Computed values

crystal, space group, case, functional, atomic volume [Å³ per atom], experiment
GeSb2S4, I-4m2, at 4 GPa, PET-OMat-S (machine-learned potential), 22.1, -
zincblende AlN, -, uniaxial strain ε = +1.5% along [111], MEAM (force field), 10.5, unstrained AlN (P63mc): volume 10.43 Å³/atom (diffraction)
W5Ge3Si7, #42, uniaxial strain ε = +2% along [100], PET-MAD-S 1.6 (machine-learned potential), 14.1, -
Co2Li9Sr, #191, -, MACE-MPA-0 (machine-learned potential), 19.5, -